Computed values

Task: estimate the PBEsol+D3 result for Al$_{5}$GaN$_{5}$As [P1, no. 1] (-2.4% (001) biaxial strain).
Answer: calculated bandgap energy 0.99 eV

Task: estimate the PBEsol result for Mg$_{4}$Zn$_{3}$O$_{7}$ [R$\bar{3}$m, no. 166] (-2% (0001) biaxial strain).
Answer: conduction-band effective mass 0.33 m_0

Q: What does HSE06 give for MoO$_{3}$ (molybdenum(VI) oxide) [Cmcm, no. 63] (uniaxial [100] strain of +2%)?
A: The calculated minimum vertical band gap is 1.816 eV.
Experiment gives MoO3 (orthorhombic alpha-MoO3, Pnma) a smallest direct gap of 3.2 eV (nanostructure, diffuse reflectance spectroscopy).

Task: estimate the PET-OMAD-S+D3(BJ) (machine-learned potential) result for GaB$_{3}$N$_{4}$ [Imm2, no. 44].
Answer: cell volume per atom 10.4 A^3/atom

Task: estimate the AM05 result for tetragonal PbHgSi₂P₄ [#82].
Answer: calculated bandgap energy 0.00 eV

Task: estimate the HSE06 result for CsBe$_{4}$P$_{3}$ [P4/mmm, no. 123].
Answer: calculated bandgap energy 1.47 eV

Q: What does AK13 give for LiCu$_{2}$InTiSe$_{4}$ [P$\bar{4}$2m, no. 111] (remark: doubtful)?
A: The direction-averaged hole mass m$_{h}$ (harmonic mean) is 1.074 m_0.

Task: estimate the PET-OMat-S (machine-learned potential) result for Zr2PtNiSi2 [R3m].
Answer: shear modulus (VRH average) 76.34 GPa, Young's modulus (Voigt–Reuss–Hill average) 192.8 GPa, elastic stiffness c11 233.0 GPa, elastic stiffness c12 90.96 GPa, elastic stiffness c13 81.22 GPa and elastic stiffness c33 245.3 GPa

Task: estimate the LDA result for AuAg$_{4}$ [I4/m, no. 87].
Answer: elastic stiffness c33 181.5 GPa, elastic stiffness c44 65.03 GPa, ν$_{H}$ 0.382, aggregate compressional wave velocity V$_{P}$ 4.041 km/s, aggregate shear-wave velocity V$_{S}$ 1.764 km/s and elastic Debye temperature θ$_{D}$ 234.8 K

Task: estimate the vdW-DF result for TiNi5Cu10 [Cmmm].
Answer: electronic DOS in a window of about ±0.4 eV centered on the Fermi energy 0.724 states/eV per atom

Q: What does r2SCAN give for Nb2Mo2CN3 [P3m1] (-2.4% uniaxial strain along [0001])?
A: The a is 2.943 angstrom, the cell parameter along the c axis is 11.22 angstrom, the ρ is 8.518 g/cm^3, the mean distance to the closest neighbouring atom is 2.176 angstrom, the shortest N–neighbor distance in the first coordination shell is 2.145 angstrom and the distance from N to its farthest first-shell neighbor is 2.279 angstrom.

Q: What does PBEsol+DMFT give for LiMnSb [P4/nmm, no. 129] (remark: not the ground state)?
A: The largest long-lived d-shell local moment in the paramagnetic state is 3.795 μ_B and the maximum equal-time d-shell moment is 3.899 μ_B.